Calculated properties

YRhBC in P4/nmm, no. 129 was studied in r²SCAN, where its lattice constant a equals 3.695 Å and its lattice constant c equals 7.753 Å. A 2D sheet of Mn2CoO6 in C2/m, no. 12 (2 ML) was studied in HSE06+D3(BJ) (remark: not the ground state), where its net moment equals 0.78 μB/atom. ordered Zn0.5Cd0.5N6 in P1, no. 1 was studied in HSE06 (remark: doubtful: the cell and its end members may not have kept one structure), where its energy of mixing from ZnN6 and CdN6 in the C2 structure equals -0.744 meV/atom. a RhPdNiAl(110) slab in F-43m, no. 216 (6.3 Å thin film) was studied in PBEsol, where its net moment equals 0.26 μB/atom. Within BEEF-vdW, Sb substituting for Sn in K2SnHfSe4 in P2/m (1 in 4) (remark: doubtful: it includes the strain energy of another functional's geometry) is found to have a substitution energy of 0.99 eV. a Sr8Ag(100) slab in I4/mmm, no. 139 (6.8 Å thin film) was studied in TM, where its density of states within about 0.2 eV of the Fermi level equals 1.353 states/eV per atom. Li2H4O2BrI in Pmm2, no. 25 was studied in HSE06, where its lattice constant a equals 4.232 Å, its lattice constant b equals 6.210 Å and its lattice constant c equals 5.450 Å. Within LDA, substitutional Au on the vanadium site in MgV2O4 in I41/amd, no. 141 (site fraction 1/8) (remark: doubtful: it includes the strain energy of another functional's geometry) is found to have a substitution energy of 5.94 eV. Within sX-LDA, the (100) surface of Sr2CuCrO3S in P4/nmm (9.7 Å film) is found to have an ionization energy of 4.18 eV. Within BEEF-vdW, substitutional Se on the P site in Ba8Pd3P in R-3m, no. 166 (site fraction 1/4) (remark: doubtful: it includes the strain energy of another functional's geometry) is found to have a substitution energy of -1.36 eV. Within PET-MAD-S 1.6+D3(BJ) (machine-learned potential), K2AgVS4 in Fddd is found to have an energy of formation of -1.18 eV/atom. Within r²SCAN, a NaAlSe2(110) slab in I-42d, no. 122 (7.0 Å thin film) is found to have a surface energy of 0.48 J/m2. Within PET-OMat-S+D3(BJ) (machine-learned potential), YBiV2O8 in I-4m2 is found to have an elastic Debye temperature of 395.2 K. A neutral vacancy on the Ti sublattice (site 1 of 2) in TiNbN2 in P2/m, no. 10 (simulation box of 24 atoms) was studied in vdW-DF-C09, where its density of states within about 0.4 eV of the Fermi level equals 0.412 states/eV per atom. Within HSE06, a neutral Cd-on-Zn antisite (site 2 of 2) in Mg3CdZn2Se6 in Cm (36-atom cell) is found to have a computed widest gap near the Fermi level of 2.548 eV and a computed gap between filled and empty levels of 2.548 eV. Within PET-OMAD-S (machine-learned potential), a TaNbIn(100) slab in I4mm, no. 107 (6.9 Å thin film) is found to have a surface energy of 2.21 J/m2. Cs2MgCdAs2 in P-4m2, no. 115 was studied in r²SCAN, where its bulk modulus equals 22 GPa. Experimentally, SnO2 (Pbcn) has a band gap of 3.74 eV (film, optical transmission). Substitutional Na on the Sn site in columbite-type SnO2 (site fraction 1/8) was studied in PBEsol, where its computed widest gap near the Fermi level equals 1.319 eV and its computed gap between filled and empty levels equals 0.000 eV. Within LDA, a NiPt(11-20) slab in P3m1, no. 156 (4.0 Å thin film) (remark: doubtful: it includes the strain energy of another functional's geometry) is found to have a surface energy of 2.87 J/m2. Substitutional Cd on the In site (10-fold site) in BaRh2In9 in P6/mmm, no. 191 (site fraction 1/18) was studied in HISS, where its density of states within about 0.4 eV of the Fermi level equals 0.186 states/eV per atom. NaLi2Rh3S6 in R-3, no. 148 was studied in HSE06, where its bulk modulus equals 77 GPa. a Tl2MnSiSe4(100) slab in I-42m, no. 121 (11.9 Å thin film) was studied in HISS (remark: not the ground state), where its ionization energy equals 6.37 eV. Pd2B in Pnnm, no. 58 was studied in MACE-MPA-0 (machine-learned potential), where its energy of formation equals -0.27 eV/atom. Within PBEsol, BaMgAu2Zn2 in P-3m1 is found to have a density of states within about 0.2 eV of the Fermi level of 0.495 states/eV per atom, a shear modulus (Hill average) of 23.93 GPa, a Young's modulus (Hill average) of 63.73 GPa, an elastic constant C11 of 120.8 GPa, an elastic constant C12 of 58.38 GPa and an elastic constant C13 of 36.71 GPa.